Calculated properties

| compound | space group | system | method | calculated energy band gap [eV] | observed |
|---|---|---|---|---|---|
| IrCuB | Fdd2 | (010) slab, t_film = 9.9 Å | DFT-HSE06 | 0.0 | - |
| Hf8Al | I4/mmm | (101) slab, t_film = 7.8 Å | DFT (LDA) | 0.0 | - |
| CaRhSi | P4/nmm | (100) slab, t_film = 6.1 Å | mBEEF | 0.0 | - |
| Ag2In4AsPTe4 | C222 | - | DFT (LDA) | 0.0 | - |
| Ca5RhPd4 | P4/mmm | - | r2SCAN+SOC | 0.0 | - |
| Sr3SiO | Pnma | (001) slab, t_film = 7.0 Å | HSE12s | 0.4 | Sr3SiO (Pnma): optical gap 0.84 eV (from a Tauc plot for a direct gap, at room temperature, by diffuse reflectance, on a pressed powder) |
| EuIn4 | - | (110)-cut slab, ca. 9 Å thick | HISS | 0.0 | - |
| Zr3NbTe8 | R-3m | - | HSE06+D3(BJ) | 0.0 | - |